Q: What does PBEsol+DMFT give for a (001) surface slab of Pd4Ni (~9 Å thick ({100} of the parent cubic lattice))?
A: The largest long-lived d-shell local moment in the paramagnetic state is 0.692 μB, the instantaneous d-shell moment (maximum over sites) is 1.072 μB and the m*/m_band is 1.644.

Task: estimate the HSE06+D3 result for Te2O3ClF (No. 1) (remark: doubtful: the cell and its end members may not have kept one structure).
Answer: E_mix (ref. Te2O3F2 and Te2O3Cl2, both P-1) 10.96 meV/atom

Q: What does GGA-PBEsol give for Ga-site Cd (Cd_Ga) in BaPd3Ga2 (No. 191) (sublattice concentration 1/12)?
A: The DOS near EF (about ±0.4 eV) is 0.309 states/eV per atom.

In experiments on Ni3Sn4 (C2/m), the volume is 17.86 Å³/atom (diffraction).
Q: What does r²SCAN give for Ni3Sn4 (No. 166)?
A: The cell volume per atom is 18.2 Å³/atom.

Q: What does SG4 give for ordered ZrIn0.5Al0.5 (No. 47)?
A: The calculated energy band gap is 0.00 eV.

Task: estimate the r²SCAN result for Cd-site Al (Al_Cd) (site 4 of 5) in ordered CdS0.4Se0.6 (No. 8) (sublattice concentration 1/15) (remark: doubtful: the moment doesn't fit the electron count, so bands are partly filled on this k-mesh).
Answer: net spin magnetic moment per cell 0.555 μB and largest atomic spin magnetic moment 0.038 μB

Task: estimate the r2SCAN+D3(BJ)-ATM result for Zn-site Ga (Ga_Zn) (next to 3 In and 6 La) in LaZnIn (No. 157) (sublattice concentration 1/9).
Answer: ΔE_sub -0.56 eV

Q: What does HSE12s give for the (10-10) surface of Sr2Mg6Zn3 (No. 189) (t_film = 14.7 Å) (remark: doubtful)?
A: The DOS near EF (about ±0.2 eV) is 0.548 states/eV per atom.

Q: What does PBEsol+DMFT give for Nb-site Ta (Ta_Nb) in ZrNbMn2 (No. 225) (sublattice concentration 1/8)?
A: The largest long-lived d-shell local moment in the paramagnetic state is 0.392 μB and the instantaneous d-shell moment (maximum over sites) is 1.951 μB.

Q: What does GGA-PBEsol give for a neutral Al vacancy (site 2 of 2) in BiFeAl2O6 (R3) (40-atom cell) (remark: not the ground state)?
A: The net spin magnetic moment per cell is 11 μB and the largest atomic spin magnetic moment is 3.827 μB.

Task: estimate the HSE result for a neutral Ni antisite on the In site (Ni_In) (11-fold site) in Sc3Ni2In4 (No. 174) (27-atom supercell, elemental reference states) (remark: doubtful: it includes the strain energy of another functional's geometry).
Answer: energy of formation 0.25 eV

Task: estimate the GGA-PBEsol result for Zn-site Cd (Cd_Zn) (next to 12 Ni, 1 Zn and 3 Zr) in ZrNi8Zn3 (No. 156) (sublattice concentration 1/9).
Answer: DOS near EF (about ±0.4 eV) 1.005 states/eV per atom

Task: estimate the PBEsol+DMFT result for the (110) surface of V3Se4 (No. 12) (t_film = 16.0 Å) (remark: not the ground state).
Answer: largest long-lived d-shell local moment in the paramagnetic state 2.312 μB and instantaneous d-shell moment (maximum over sites) 2.691 μB

Task: estimate the GGA-PBEsol result for Ge substituting for Ga in a sheet of GaSF (1 in 12).
Answer: ΔE_sub 1.87 eV

Task: estimate the GGA-PBEsol result for NiAs-type VS (No. 194).
Answer: calculated energy band gap 0.00 eV

Task: estimate the DFT-LDA result for vanadium-site Ni (Ni_V) (next to 3 C and 3 N) in Zr4V2C3N3 (No. 156) (sublattice concentration 1/6).
Answer: DOS near EF (about ±0.4 eV) 0.385 states/eV per atom, net spin magnetic moment per cell 0.001 μB and largest atomic spin magnetic moment 0.000 μB